Calculated properties

Q: What does DFT-PBE give for Ti2SiPb (space group Pmmm, #47) (remark: doubtful: the cell's symmetry or starting geometry may have kept it from a lower structure)?
A: The volume per atom is 18 Å³ per atom.

Q: What does DFT-PBE give for NaBiTe2 (space group P3m1, #156)?
A: The volume per atom is 42 Å³ per atom.

Q: What does rVV10 give for ordered WS0.5Se1.5 (space group P-3m1, #164)?
A: The volume per atom is 21 Å³ per atom.

Task: estimate the DFT-PBE result for PdCd2Zn (space group Pmm2, #25).
Answer: volume per atom 18 Å³ per atom

Q: What does DFT (LDA) give for ZrNbCN (space group P4/mmm, #123) ((1,1) superlattice)?
A: The volume per atom is 11 Å³ per atom.

Q: What does DFT-PBE give for ScVGe2 (space group Pmn2_1, #31)?
A: The volume per atom is 17 Å³ per atom.

Task: estimate the MACE-MPA-0 (machine-learned potential) result for hcp scandium.
Answer: volume per atom 24 Å³ per atom
In experiments on it, the volume is 24.97 Å³/atom (diffraction).

Task: estimate the DFT (r2SCAN) result for LiLaCdSbAs (space group Pmmm, #47) ((1,1) superlattice).
Answer: volume per atom 24 Å³ per atom

Q: What does MACE-MPA-0 (machine-learned potential) give for HfTiCN (space group P3m1, #156) ((3,3) superlattice)?
A: The volume per atom is 11 Å³ per atom.

Q: What does DFT-PBEsol give for ordered In0.5Al0.25Ga0.25As (space group Pm, #6) ((2,2) superlattice)?
A: The volume per atom is 25 Å³ per atom.

Q: What does DFT-PBEsol give for rutile NbO2 (space group P42/mnm)?
A: The volume per atom is 12 Å³ per atom.
As measured, NbO2 (I41/a) has a volume of 11.72 Å³/atom (diffraction).

Q: What does PET-OMat-S (machine-learned potential) give for WMoCSi (space group P3m1, #156)?
A: The volume per atom is 13 Å³ per atom.

Q: What does DFT (r2SCAN) give for ordered Ta0.5Nb0.5Re (space group C2/m, #12)?
A: The volume per atom is 16 Å³ per atom.

Q: What does PET-OMat-S (machine-learned potential) give for LuScPBi (space group P21/m) (2 + 2 superlattice)?
A: The volume per atom is 24 Å³ per atom.

Task: estimate the DFT-PBE result for TiCrCo2Sb2 (space group R3m, #160) (remark: doubtful).
Answer: volume per atom 17 Å³ per atom

Task: estimate the rev-vdW-DF2 result for ordered BeBr1.5Cl0.5 (space group Cm, #8).
Answer: volume per atom 25 Å³ per atom

Task: estimate the DFT-PBEsol result for ordered LaAl0.5Ga0.5O3 (space group P4/mmm, #123) ((1,1) superlattice).
Answer: volume per atom 11 Å³ per atom

Q: What does DFT-PBE give for rock-salt hafnium mononitride (space group Fm-3m, #225)?
A: The volume per atom is 12 Å³ per atom.
Measurements on it find a volume of 11.53 Å³/atom (diffraction).

Q: What does DFT (LDA) give for HfZrCN (space group P3m1, #156) ((1,1) superlattice)?
A: The volume per atom is 12 Å³ per atom.

Task: estimate the SevenNet-0 (machine-learned potential) result for MnFe3Pt2Co2 (space group Amm2, #38) (remark: doubtful: it relaxed to a cell whose proportions differ from the given one's by over 8%).
Answer: volume per atom 12 Å³ per atom

Q: What does r2SCAN+D3(BJ) give for TiMoSSe2Te (space group Pm) (1 + 1 superlattice)?
A: The volume per atom is 22 Å³ per atom.

Q: What does DFT (r2SCAN) give for CsSnClIBr (space group P4/mmm) (1 + 1 superlattice)?
A: The volume per atom is 41 Å³ per atom.

Task: estimate the MACE-MPA-0 (machine-learned potential) result for KTlPb2I6 (space group C2/m) (2 + 2 superlattice).
Answer: volume per atom 44 Å³ per atom

Task: estimate the MACE-MPA-0 (machine-learned potential) result for Nb4CNO2 (space group R-3m, #166) ((2,2) superlattice) (remark: doubtful: it relaxed to a cell whose proportions differ from the given one's by over 8%).
Answer: volume per atom 12 Å³ per atom